| Formula | Symmetry | Case | Functional | Remark | Result | experiment |
|---|---|---|---|---|---|---|
| rhombohedral Pd4GeSi3 | R3 | - | PET-OMat-S (machine-learned potential) | - | elastic stiffness constant C11 179.0 GPa; elastic stiffness constant C12 112.7 GPa; elastic stiffness constant C13 113.2 GPa; elastic stiffness constant C33 146.8 GPa; elastic stiffness constant C44 0.29 GPa | - |
| trigonal Mn2STe | P3m1 | - | MACE-MPA-0 (machine-learned potential) | without LO-TO splitting | highest optical phonon frequency at Γ 185 cm⁻¹ | - |
| monoclinic Cd6SSe3Te2 | C2/m | - | LDA | - | volume 23.2 Å³/atom | - |
| CaTiO3 | P4mm | - | HSE06 | - | computed band-gap energy 3.71 eV | CaTiO3 (Pnma): band gap = 3.6 eV (approximate) |
| monoclinic Ga2S3 | Cc | +4.5% shear strain between [100] and [010] | MACE-MPA-0 (machine-learned potential) | - | total energy per atom referenced to zero strain 3.072 meV/atom; stress in shear 0.947 GPa | - |
| cubic lithium tungstate | Fd-3m | - | PBEsol | - | lowest ω_opt(Γ) (< 0 if imaginary) 95.22 cm⁻¹; average ε∞ 3.430 | - |
| monoclinic FeNi4 | C2/m | - | PBE | - | magnetic moment 1.02 Bohr magnetons per atom | Fe0.2Ni0.8 (alloy, Fm-3m): saturation moment per atom = 1.06 μB (magnetization below 5 K) |
| trigonal TiMoAlC | P-3m1 | (0001)-plane biaxial strain: +2% | PET-OMat-S (machine-learned potential) | - | lowest ω_opt(Γ) (< 0 if imaginary) 87.83 cm⁻¹ | - |
| tetragonal Fe3Co2Cu7 | P-4m2 | at 16 gigapascals | PBE | - | magnetic moment 0.92 Bohr magnetons per atom | - |
| tetragonal AgGaSn | I4mm | (001)-plane biaxial strain: +1% | LDA | doubtful | mean carrier speed at the Fermi energy 10.62 10⁵ m/s | - |
| orthorhombic BaPbZr2O6 | Pmm2 | -0.5% uniaxial deformation along [001] | PBEsol | - | mh* (harmonic average over directions) 0.686 m₀; total energy per atom referenced to zero strain 0.245 meV/atom; uniaxial tensile stress (negative in compression) -0.960 GPa | - |
| monoclinic GeSi2N4 | P21/m | +0.5% uniaxial deformation along [001] | GFN1-xTB (tight binding) | - | volume 11.9 Å³/atom | - |
| hexagonal HfRhGe | P-62m | at 2 gigapascals | PBE | - | computed band-gap energy 0.00 eV | - |
| monoclinic TaPtSe4 | P2/m | - | PBE | - | N(E) within ~0.2 eV of EF 0.550 states/eV per atom | - |
| cubic lithium iodide | Fm-3m | (001)-plane biaxial strain: -1% | MACE-MPA-0+D3(BJ) (machine-learned potential) | - | total energy per atom referenced to zero strain 0.779 meV/atom; mean biaxial stress (tension positive) -0.504 GPa | - |
| LiCoSi2O6 | Cc | - | PBE+U | - | E_f -2.62 eV/atom | - |
| GaAlBN3 | Cm | at 4 GPa | rev-vdW-DF2 | doubtful | mh* (harmonic average over directions) 0.872 m₀ | - |
| tetragonal GeScSbSe4 | I-4m2 | - | PBEsol | - | cell length a 5.552 Å; c-axis lattice parameter 11.02 Å; crystal density 5.429 g/cm^3; average nearest-neighbour interatomic distance 2.711 Å | - |
| tetragonal SnSi3 | P-4m2 | (001)-plane biaxial strain: +1.5% | PBE | without LO-TO splitting | highest optical phonon frequency at Γ 428 cm⁻¹ | - |
| SnSiO4 | P-3m1 | - | rigid-ion Morse (force field) | - | Hill-averaged shear modulus GH 26.78 GPa; Young's modulus (Voigt–Reuss–Hill average) 73.23 GPa; elastic stiffness constant C11 120.9 GPa; elastic stiffness constant C12 64.17 GPa; elastic stiffness constant C13 70.32 GPa; elastic stiffness constant C33 201.4 GPa | - |
| rhombohedral Li7TaO6 | R3 | -1.5% uniaxial deformation along [1-100] | PBEsol | - | c-axis lattice parameter 14.61 Å; crystal density 4.233 g/cm^3; average nearest-neighbour interatomic distance 1.909 Å; shortest Ta–neighbor distance in the first coordination shell 1.982 Å; maximum distance from Ta to its first-shell neighbors 2.032 Å; mean transverse strain ε_trans 0.419 % | - |
| trigonal Hf2SSe3 | P3m1 | - | PET-OMat-S+D3(BJ) (machine-learned potential) | - | E_f -1.43 eV/atom | - |
| CoNi3Si8 | Pmmm | +2% biaxial strain in the (001) plane | PBEsol | - | N(E) within ~0.4 eV of EF 0.237 states/eV per atom | - |
| cubic potassium hexachlorotellurate | Fm-3m | at 1 gigapascals | r2SCAN | - | mh* (harmonic average over directions) 1.613 m₀ | - |
| orthorhombic NbTa | Cmmm | - | PBE | - | average nearest-neighbour interatomic distance 2.868 Å; cell length a 3.315 Å; unit cell dimension b 4.693 Å; c-axis lattice parameter 4.681 Å; mean distance d_avg of the 12 nearest atoms from the Nb site 3.018 Å | - |
| tetragonal silver gallium sulfide | - | - | r2SCAN | - | Hill-averaged shear modulus GH 20.32 GPa; Young's modulus (Voigt–Reuss–Hill average) 55.51 GPa; elastic stiffness constant C11 91.37 GPa; elastic stiffness constant C12 60.02 GPa; elastic stiffness constant C13 60.32 GPa | shear modulus = 19 GPa, Young's modulus = 52 GPa, C11 = 87.9 GPa (chalcopyrite, Brillouin scattering), C12 = 58.4 GPa (tetragonal, single crystal, 298 K), C13 = 59.2 GPa (tetragonal, single crystal, 298 K) |
| cubic Sr2FeH6 | Fm-3m | - | r2SCAN | doubtful: it includes the strain energy of another functional's geometry | E_f -0.58 eV/atom | - |
| triclinic Ge2HfSiN4O2 | P1 | -1% uniaxial deformation along [010] | PBE | - | average electron effective mass 0.44 m₀ | - |
| monoclinic SnGe2SiO8 | C2 | (100)-plane biaxial strain: +3% | PBEsol | - | maximum distance from Ge to its first-shell neighbors 1.759 Å; strain perpendicular to the (100) plane -1.380 % | - |
| trigonal MgCoO2 | P3m1 | - | rigid-ion Morse (force field) | not the ground state; without LO-TO splitting | highest optical phonon frequency at Γ 643 cm⁻¹ | - |
| trigonal BaAlSiH | P3m1 | (0001)-plane biaxial strain: -1% | PET-MAD-S 1.6 (machine-learned potential) | - | volume 20.9 Å³/atom | - |
| Pd | Fm-3m | - | vdW-DF-cx | - | elastic stiffness constant C44 76.66 GPa; ν_VRH 0.385; longitudinal wave velocity of the polycrystalline aggregate 4.669 km s⁻¹; polycrystalline transverse sound velocity 2.020 km s⁻¹; Debye temperature derived from elastic moduli 277.6 K | C44 = 71.7 GPa (single crystal), Poisson's ratio = 0.39 (fcc, 298 K, annealed), longitudinal speed of sound = 4.599 km/s (298 K, quasi-isotropic), transverse speed of sound = 1900 m/s (fcc), Debye temperature = 274 K (low-temperature value) |